rhombohedral MgMn2F6(0001) surface (space group R-3), 5.1 Å thick by GGA-PBEsol → max. atomic spin moment ms 4.366 μ_B
trigonal MgCd5STe5 (space group P3m1), S-site Bi, 1/4 substitution by DD-RSH-CAM → total spin magnetic moment of the cell 1 μ_B, max. atomic spin moment ms 0.311 μ_B
monoclinic Ca3Pd7Ag2 (space group C2/m), neutral vacant Ag site, 36-atom simulation cell by TM → density of states within about 0.4 eV of the Fermi energy 0.498 states/eV per atom
tetragonal Rb2NaMnF6 (space group I4/mmm) by HSE → E_f -2.90 eV per atom
orthorhombic MgTe (space group Pmmn) by BLYP → E_f -1.02 eV per atom; vs experiment: MgTe (wurtzite, P63mc): formation enthalpy = -209.3 kJ/mol (298 K)
SrZnAsF, film, in (100) orientation,, ~8 Å thick, outermost As replaced by P by r²SCAN → calculated bandgap energy 1.55 eV
orthorhombic Pd8AgZn2(001) surface (space group Immm), 11.9 Å thick by r²SCAN → WF 4.94 eV
ZrNbSn (space group I4/mmm) by MACE-MPA-0 (machine-learned potential) → E_f -0.41 eV per atom
triclinic Ag3MnP2O8 (space group P-1), neutral vacant Ag site (5-fold site), 42 atoms per supercell, pure elements as reference by r²SCAN+rVV10 (remark: doubtful: it includes the strain energy of another functional's geometry) → E_form 0.86 eV
CuAl2-type AgIn2 by r²SCAN → density of states within about 0.2 eV of the Fermi energy 0.388 states/eV per atom
4H-Ag(11-20) surface (space group P6_3/mmc), 4.3 Å thick by SCC-DFTB (tight binding) → density of states within about 0.2 eV of the Fermi energy 0.504 states/eV per atom
Ba2In2O5 (space group Ima2), Se substituting for O (site 2 of 3), 1 in 20 by DD-RSH-CAM → calculated largest energy gap near the Fermi level 3.015 eV, calculated electronic gap between occupied and empty levels 3.015 eV; vs experiment: Ba2In2O5 (Ima2): optical gap = 2.94 eV (at an unstated temperature, by diffuse reflectance spectroscopy, on a polycrystal)